DFT results

r2SCAN gives Ca3N2 in P-3m1 a theoretical band gap of 2.24 eV. In experiments on Ca3N2 (α, anti-bixbyite, Ia-3), the band gap is 1.55 eV.
HSE06 gives ordered In0.5Al0.5F3 in P2_1/c, #14 a theoretical band gap of 7.77 eV.
HSE06 gives LiScCu2Sb2 in P-3m1 a theoretical band gap of 0.00 eV.
HSE06 predicts that LiLa2HO3 in Immm, #71 has a theoretical band gap of 3.13 eV.
PBE gives Ta3Nb3InSn in R3, #146 a theoretical band gap of 0.00 eV.
HSEsol gives KHfO2F in P4/mmm a theoretical band gap of 4.59 eV.
r2SCAN+rVV10 gives Hg2Au4S3 in Ibam, #72 a theoretical band gap of 0.81 eV.
r2SCAN+rVV10 gives RaBa2TiS5 in I4/mcm a theoretical band gap of 1.67 eV.
r2SCAN+rVV10 predicts that Tl3Bi2O4I3 in P4/mmm, #123 has a theoretical band gap of 1.65 eV.
r2SCAN+U predicts that Sr7Fe2O10 in I4/mmm has a theoretical band gap of 2.21 eV.
DD-r2SCANH with spin-orbit coupling predicts that Lu2CCl2 in R-3m, #166 has a theoretical band gap of 2.04 eV.
HSE06 predicts that AgAsF6 in R-3m, #166 has a theoretical band gap of 4.79 eV.
r2SCAN+rVV10 gives NaPtSb in P6_3/mmc, #194 a theoretical band gap of 0.00 eV.
r2SCAN gives LiIrH8 in P4_2/n, #86 a theoretical band gap of 5.25 eV.
r2SCANh gives TiBO3 in C2/c, #15 a theoretical band gap of 1.78 eV.
r2SCAN predicts that TaNF in I4/mmm, #139 has a theoretical band gap of 0.00 eV.
r2SCAN gives Fe3GeN4 in Pmn2_1, #31 a theoretical band gap of 0.60 eV.
HSE06 predicts that CsPbSb in Imm2 has a theoretical band gap of 0.90 eV.
DD-r2SCANH with spin-orbit coupling gives B2AsP in I-42d a theoretical band gap of 1.87 eV.
HSE06 predicts that TiP2Se3S3 in P-3, #147 has a theoretical band gap of 1.98 eV.
HSE06 predicts that MgAl2H8 in P1, #1 has a theoretical band gap of 3.84 eV.
PBE predicts that 1T-NiTe2 in P-3m1, #164 has a theoretical band gap of 0.00 eV. Experiment gives it a band gap of 0 eV (a metal, no gap).
r2SCAN+rVV10 gives CoIrSe2Br4 in Fdd2, #43 a theoretical band gap of 0.60 eV.
r2SCAN+U gives Cs2LiFeF6 in P-3m1, #164 a theoretical band gap of 3.90 eV.
r2SCAN+rVV10 predicts that NaLi2AlF6 in P4_2/n, #86 has a theoretical band gap of 9.00 eV.
HSE06 gives Ge2RuI6 in P2/m, #10 a theoretical band gap of 1.07 eV.
HSE06 gives KHSO4 in P2_1/m, #11 a theoretical band gap of 7.52 eV.
HSE06 predicts that CaMgSi in Pnma has a theoretical band gap of 0.30 eV. As measured, CaMgSi (Pnma) has a band gap of 0.26 eV (photoemission).
HSE06 gives a-type KCuF3 in I4/mcm a theoretical band gap of 4.57 eV.
r2SCAN gives CsCuPd2S4 in Cmmm, #65 a theoretical band gap of 0.26 eV.
HSE06 predicts that La2Al3I12Cl3 in P2_1, #4 has a theoretical band gap of 4.13 eV.
PBE predicts that Mg4Fe7Ge6 in Im-3m, #229 has a theoretical band gap of 0.00 eV.